Crystal	Space group	Case	measured	Method	Remark	Result
Nb3AlCN3	Pmm2	-	-	MACE-MPA-0 (machine-learned potential)	-	E_f -0.76 eV/atom
chalcopyrite CuInSe2	-	-	volume 24.30 Å³/atom (293 K, diffraction)	PET-MAD-S 1.6 (machine-learned potential)	-	average volume per atom 24.6 Å³/atom
GeSi2C2Sn	Cm	B_Si, 1 out of 10	-	DFT (PBE)	doubtful: it includes the strain energy of another functional's geometry	substitutional energy 0.47 eV
HfOS	P2_13	neutral V_Hf, 24-atom host supercell, chemical potentials taken from the elemental phases	-	DFT (PBE)	doubtful: it includes the strain energy of another functional's geometry	defect formation energy 11.51 eV
NiSi	-	(001) film, about 8 Å thick	-	DFT (PBE)	-	density of states N(E) averaged over approximately EF ± 0.2 eV 0.435 states/eV per atom
HfTiS6 (hafnium titanium sulfide)	Pm	2D sheet, number of layers: 1	-	PBE+D3(BJ)	-	⟨dNN⟩ 2.301 Å; thickness excluding van der Waals radii 5.786 Å; unit-cell parameter a 3.485 Å; unit cell dimension b 4.996 Å
Nb2O5 (niobium oxide)	P2_1/m	-	Nb2O5 (C2/c): volume 11.91 Å³/atom (diffraction)	PBE+D3(BJ)	-	average volume per atom 12.9 Å³/atom
InGa3AlP5 (indium gallium aluminum phosphide)	R3m	neutral V_P (site 3 of 5), 40-site supercell	-	r2SCAN+D3(BJ)-ATM	doubtful	net spin magnetic moment per cell 1 Bohr magnetons
GaAl4As5 (gallium aluminum arsenide)	Imm2	(100) surface, 6.0 Å thin film	-	DFT (PBEsol)	-	⟨dNN⟩ 2.450 Å; separation of the film's two opposite outermost atomic planes 4.518 Å; shortest interatomic contact 2.434 Å
InGa3Al2N6	Cm	neutral N vacancy (next to 2 Al and 2 Ga), 36-atom cell	-	PBE+D3	-	theoretical maximum bandgap in the neighbourhood of the Fermi energy 1.892 eV; theoretical occupied-unoccupied gap 0.000 eV
WMoO6 (tungsten molybdenum oxide)	Pm	2D sheet, number of layers: 1	-	HSE06@PBE	doubtful	electron affinity χ 6.47 eV
Fe3Ni	Cmmm	(010) surface, 7.8 Å film	-	DFT (PBEsol)	-	density of states N(E) averaged over approximately EF ± 0.2 eV 0.986 states/eV per atom; spin polarization ratio near the Fermi energy -34.95 %; largest on-site spin moment 2.731 Bohr magnetons
TaWS4 (tantalum tungsten sulfide)	P-6m2	Fe_W, 1 out of 4	-	PBE+D3(BJ)	-	density of states N(E) averaged over approximately EF ± 0.4 eV 0.472 states/eV per atom; spin polarization ratio near the Fermi energy 17.85 %; net spin magnetic moment per cell 1.615 Bohr magnetons; largest on-site spin moment 1.412 Bohr magnetons
PdNiGeSi	Pmn2_1	Al_Ge, 1 out of 8	-	SevenNet-0 (machine-learned potential)	doubtful: it relaxed to a cell whose proportions differ from the given one's by over 8%	substitutional energy -0.60 eV
Ta3Nb3As2P4	Cm	-	-	WC	doubtful: it includes the strain energy of another functional's geometry	enthalpy of mixing ΔH_mix from the Cm end members Nb3AsP2 and Ta3AsP2 -1.709 meV/atom
WCSe	Pmn21	-	-	PBE+D3(BJ)	-	average volume per atom 15.1 Å³/atom